First-principles data

Compound	Space group	System	Functional	Remark	Result	experiment
Tc3Ca2O8	C2/m	-	the RPA on the spins' coupling (on r2SCAN+U's orbitals)	-	E_AFM − EFM (RPA) -68 meV per magnetic atom	-
SnRu2Se4	P1	-	r2SCAN+rVV10	-	ρ_calc 7.72 g/cc; formation energy ΔEcp relative to the most competing phases 183 meV atom⁻¹; atomization energy per atom 4.27 eV per atom	-
Zn9CuO10	P1	-	DFT-r2SCAN	the magnetic order is undecided	magnetic moment 0.05 μB per atom	-
Y2Co12P7	P-6	-	DFT-r2SCAN	-	magnetic moment 0.44 μB per atom	saturation moment per atom = 0.1762 μB (powder, 1.4 K, pulsed-field magnetisation up to 56 T)
AlGaO3	R3c	-	DFT-r2SCAN	-	electronic contribution to the dielectric constant from r2SCAN 3.52	-
Nowotny–Juza MgLiAs	-	-	DFT-HSE06	-	calculated bandgap energy 1.94 eV	-
AlIrRuFe	P4mm	-	DFT-r2SCAN	-	shear modulus G 129 GPa; elastic modulus (E) 330 GPa	-
Zr2TaFe6	P-3m1	-	DFT-PBEsol	-	K0 190 GPa	-
Co2Mn3SiO12H2	Pm	-	r2SCAN+rVV10	-	K0 231 GPa	-
CrCuO4	Cmcm	-	DFT-r2SCAN	-	shear modulus G 41 GPa; elastic modulus (E) 106 GPa	-
Cr3AlFe5Ni3O15N	Cm	-	DFT-r2SCAN	-	ρ_calc 5.25 g/cc; formation energy ΔEcp relative to the most competing phases 32 meV atom⁻¹; atomization energy per atom 5.34 eV per atom	-
Hf3MnTe4	P-3m1	non-spin-polarized	r2SCAN+rVV10	-	ρ_calc 8.50 g/cc; atomization energy per atom 4.55 eV per atom; density of states at the Fermi energy 0.637 per eV per atom	-
MoMg3N4	Fmm2	-	DD-RSH-CAM with spin-orbit coupling	-	calculated DD-RSH-CAM direct–fundamental gap difference Eg,dir − Eg 0.06 eV	-
VGa2CoTe6	P2/m	-	r2SCAN+rVV10	-	formation energy from the elements -0.36 eV per atom	-
Zn2TcO4	C2221	-	DFT-r2SCAN	-	formation energy from the elements -1.63 eV per atom	-
BeMn2(321) surface	I4/mcm	-	DFT-r2SCAN	-	work function φ 4.13 eV	-